At the DFT-PBEsol level, GaAl3In2As4P2 (#8) (remark: without LO-TO splitting) shows a highest Γ-point phonon frequency of 382 1/cm.
According to PET-OMAD-S (machine-learned potential), MgVPd2 (P4/mmm) (remark: without LO-TO splitting) has a highest Γ-point phonon frequency of 282 1/cm.
At the DFT-r2SCAN level, TlInCd2F4Cl2 (I4mm) (remark: without LO-TO splitting) shows a highest Γ-point phonon frequency of 410 1/cm.
At the DFT-PBEsol level, ZrVW4 (F-43m) (remark: without LO-TO splitting) shows a highest Γ-point phonon frequency of 292 1/cm.
According to MACE-MPA-0 (machine-learned potential), Fe4Co5 (I4/mmm) (on the lattice of Fe4Pd5) (remark: without LO-TO splitting) has a highest Γ-point phonon frequency of 146 1/cm.
According to DFT-PBEsol, CsIrS2 (P-3m1) (remark: without LO-TO splitting) has a highest Γ-point phonon frequency of 340 1/cm.
According to PET-MAD-S 1.6 (machine-learned potential), CuLaBaS2Se (#63) (remark: without LO-TO splitting) has a highest Γ-point phonon frequency of 272 1/cm.
According to DFT-PBEsol, SnAl2MgO6 (#146) (+1.5% biaxial strain in the (0001) plane, other dimensions held) (remark: without LO-TO splitting) has a highest Γ-point phonon frequency of 660 1/cm.
At the r²SCAN+rVV10 level, Sn3Ge3Se2Te4 (#8) (at 4.5 GPa) (remark: without LO-TO splitting) shows a highest Γ-point phonon frequency of 180 1/cm.
According to DFT-r2SCAN, Nb3W3Ge2Si (P-62m) (remark: without LO-TO splitting) has a highest Γ-point phonon frequency of 479 1/cm.
According to SevenNet-0 (machine-learned potential), CrO (chromium(II) oxide) (#131) (remark: not the ground state; without LO-TO splitting) has a highest Γ-point phonon frequency of 498 1/cm.
At the DFT-PBEsol level, α-lanthanum disulfide (remark: without LO-TO splitting) shows a highest Γ-point phonon frequency of 383 1/cm.
At the DFT-PBEsol level, AgLaAs (#187) (remark: without LO-TO splitting) shows a highest Γ-point phonon frequency of 211 1/cm.
At the DFT-PBEsol level, AlCuMg4 (#97) (remark: without LO-TO splitting) shows a highest Γ-point phonon frequency of 322 1/cm.
According to MACE-MPA-0+D3(BJ) (machine-learned potential), w-boron nitride (#186) (remark: without LO-TO splitting) has a highest Γ-point phonon frequency of 1096 1/cm. In experiments on BN (hexagonal, AA' stacking, P63/mmc), the highest zone-centre phonon is 1367 cm⁻¹ (infrared spectroscopy).
According to DFT-r2SCAN, L12 Ni3Cr (#221) (-2% uniaxial strain along [001]) (remark: without LO-TO splitting) has a highest Γ-point phonon frequency of 295 1/cm.
According to DFT-PBEsol, BiY2SbTe6 (#6) (remark: without LO-TO splitting) has a highest Γ-point phonon frequency of 161 1/cm.
According to DFT-PBEsol, In2Ru2LaB (#123) (remark: without LO-TO splitting) has a highest Γ-point phonon frequency of 488 1/cm.
At the PET-OMat-S (machine-learned potential) level, ordered HgSn0.5Si0.5P2 (#82) (remark: without LO-TO splitting) shows a highest Γ-point phonon frequency of 426 1/cm.
At the DFT-HSE06 level, SnLi2STe2 (#156) (remark: without LO-TO splitting) shows a highest Γ-point phonon frequency of 285 1/cm.
At the DFT-PBEsol level, SrClI (#129) (on the lattice of SrBrI) (remark: without LO-TO splitting) shows a highest Γ-point phonon frequency of 181 1/cm.
At the DFT-r2SCAN level, Pb3GeSn2 (#156) (remark: without LO-TO splitting) shows a highest Γ-point phonon frequency of 193 1/cm.
At the PET-OMat-S (machine-learned potential) level, Pb2SiGe2 (#8) (on the lattice of Sn2SiGe2) (remark: without LO-TO splitting) shows a highest Γ-point phonon frequency of 368 1/cm.
At the rVV10 level, Ni2S (Cmcm) (remark: without LO-TO splitting) shows a highest Γ-point phonon frequency of 343 1/cm.
At the DFT-r2SCAN level, Ag2Ca (#74) (+1.5% biaxial strain in the (010) plane) (remark: without LO-TO splitting) shows a highest Γ-point phonon frequency of 192 1/cm.
According to PET-MAD-S 1.6 (machine-learned potential), ZnY2Si (#38) (remark: without LO-TO splitting) has a highest Γ-point phonon frequency of 269 1/cm.
At the DFT-r2SCAN level, ordered Cd0.5Zn0.5S0.75Se0.25 (#25) (remark: without LO-TO splitting) shows a highest Γ-point phonon frequency of 309 1/cm.
According to DFT-HSE06, RaLi2GeSe4 (#121) (-0.8% biaxial strain in the (001) plane) (remark: without LO-TO splitting) has a highest Γ-point phonon frequency of 300 1/cm.
According to DFT-PBEsol, TiMo (#221) (remark: without LO-TO splitting) has a highest Γ-point phonon frequency of 250 1/cm.
According to DFT-PBEsol, BiAlGaSb (#9) (remark: without LO-TO splitting) has a highest Γ-point phonon frequency of 303 1/cm.
At the optB88-vdW level, InCuSc (#216) (remark: without LO-TO splitting) shows a highest Γ-point phonon frequency of 204 1/cm.
At the DFT (LDA) level, PoTeSe4 (P2/m) (+5.4% shear strain between [100] and [010]) (remark: without LO-TO splitting) shows a highest Γ-point phonon frequency of 209 1/cm.